Calculated properties

SrPbZrTiO6 [F-43m] by GGA-PBE → formation energy from the elements -2.80 eV per atom
FePtNi [P3m1], -1.5% biaxial strain in the (0001) plane, other dimensions held by r2SCAN meta-GGA → net spin moment 1.33 Bohr magnetons per atom
MgZn2O3 [Imm2], at 20 GPa by r2SCAN meta-GGA → average volume per atom 10.6 A^3/atom
GaInSb$_{2}$ [P3m1, trigonal] by RPBE → lowest ω$_{opt}$(Γ) (< 0 if imaginary) 35.24 cm-1
HfO$_{6}$Pb$_{2}$Ti [Pmm2, orthorhombic], (001) biaxial strain, ε = -1% by GGA-PBE → strain-induced change in total energy 1.341 meV/atom, half-trace of the in-plane stress tensor (compression negative) -1.413 GPa
Ca$_{2}$NiO$_{6}$V [Fm-3m, cubic] by PBE+U → cell parameter a 7.655 Å
cubic AgCl$_{6}$Cs$_{2}$Sb, under +1.8% shear between [110] and [001] by HSE06@PBE → computed band gap 2.16 eV
O$_{6}$PbSnSrTi [I-4, tetragonal], (100) biaxial strain, ε = -1.5% by HSE06 hybrid DFT → computed band gap 4.29 eV
CdSe$_{2}$Zn [P3m1, trigonal], in the unit cell of CdZnS$_{2}$ by GGA-PBE → computed band gap 0.99 eV [experiment: unstrained CdSe2Zn (alloy, F-43m): band gap = 2.1 eV (experimental value quoted from Adachi's 2009 compilation)]
Ba2ZrS4 [I4/mmm], +1% biaxial strain in the (001) plane, other dimensions held by GGA-PBEsol → computed band gap 0.49 eV
AlGa$_{2}$N$_{3}$ [Cc, monoclinic] by GGA-PBEsol → average electron effective mass 0.22 m_e
NiSb$_{2}$Sn [R3m, rhombohedral] by DFT-LDA → formation energy from the elements 0.11 eV per atom
Al3NAs2 [I-4m2] by PW91 → formation energy from the elements -0.52 eV per atom
Ba3Ti2SnO9 [Pmm2], +1.6% uniaxial strain along [100], other dimensions held by GGA-PBE → strain-induced change in total energy 2.421 meV/atom, tension-positive uniaxial stress 3.727 GPa
Al [Fm-3m] by RPBE → D(E$_{F}$) 0.417 states/eV per atom
4H-CSi, (0001) biaxial strain, ε = +1% by PET-OMat-S (machine-learned potential) → lowest ω$_{opt}$(Γ) (< 0 if imaginary) 191.9 cm-1
Ge$_{6}$Pb$_{2}$Si$_{3}$Sn [P31m, trigonal], (0001) biaxial strain, ε = -1.6% by r2SCAN meta-GGA → lowest ω$_{opt}$(Γ) (< 0 if imaginary) 43.37 cm-1
NiPdSi$_{2}$ [Pmn2$_{1}$, orthorhombic], (100) biaxial strain, ε = -0.5% by GGA-PBE → average volume per atom 13.7 A^3/atom
quartz (O$_{2}$Si) [P3$_{2}$21, trigonal], (0001) biaxial strain, ε = +0.5% by Vashishta (force field) → average volume per atom 12.7 A^3/atom [experiment: unstrained O2Si (P3221): volume = 12.56 Å³/atom (diffraction)]
MgAl2SnO6 [R32], at 4 GPa by GGA-PBEsol → average volume per atom 9.4 A^3/atom
O$_{8}$Si$_{3}$Sn [C2, monoclinic] by GGA-PBEsol → cell parameter a 7.217 Å, unit cell dimension b 7.179 Å, unit-cell edge length c 7.237 Å, ρ 2.932 g/cm³, average nearest-neighbour interatomic distance 1.651 Å, interaxial angle β in the conventional cell 90.40 deg
CdMnS$_{3}$Zn [Imm2, orthorhombic], (001) biaxial strain, ε = +1.5% by PBE+U → maximum atom-resolved spin moment 4.478 Bohr magnetons
B$_{12}$PbSn [P4/mmm, tetragonal] by GGA-PBE (remark: doubtful) → hole effective mass m$_{h}$* harmonically averaged over directions 0.409 m_e
HfNb$_{2}$O$_{8}$Ti [Pm, monoclinic], -1.2% uniaxial deformation along [100] by SevenNet-0 (machine-learned potential) → strain-induced change in total energy 0.525 meV/atom, tension-positive uniaxial stress -1.123 GPa
MoS$_{3}$SeW [P3m1, trigonal], (0001) biaxial strain, ε = +1.6% by PBE+D3(BJ) → strain-induced change in total energy 7.407 meV/atom, half-trace of the in-plane stress tensor (compression negative) 4.168 GPa
MoTe$_{8}$W$_{3}$ [P-6m2, hexagonal], +3% (0001) biaxial strain, out-of-plane dimension fixed by HSE06@PBE → computed smallest direct gap 1.199 eV
Cu3Au-type Cu$_{3}$Pt by WC (remark: doubtful) → Fermi velocity averaged over the Fermi surface 5.804 10⁵ m/s
Au$_{2}$GeP$_{2}$ [Cmcm, orthorhombic] by GGA-PBEsol (remark: doubtful) → average DOS within approximately ±0.2 eV of the Fermi level 0.300 states/eV per atom
Mg$_{2}$O$_{3}$Zn [I4/mmm, tetragonal], +1.6% (001) biaxial strain, out-of-plane dimension fixed by GGA-PBEsol → average nearest-neighbour interatomic distance 2.107 Å, shortest Mg–neighbor distance in the first coordination shell 2.095 Å, largest Mg–ligand distance in the first coordination shell 2.153 Å
InGaAl2N4 [P-42m], +1% biaxial strain in the (001) plane by GGA-PBEsol (remark: without LO-TO splitting) → highest-frequency Γ mode without LO–TO splitting 660 cm-1
Cl$_{5}$Cs$_{2}$ISn [I4mm, tetragonal], (100) biaxial strain, ε = +1.5% by GGA-PBE → computed band gap 1.73 eV
Bi$_{2}$S$_{3}$, 2D form, +2% equibiaxial in-plane strain by LDA (VWN) → hole effective mass m$_{h}$* harmonically averaged over directions 1.797 m_e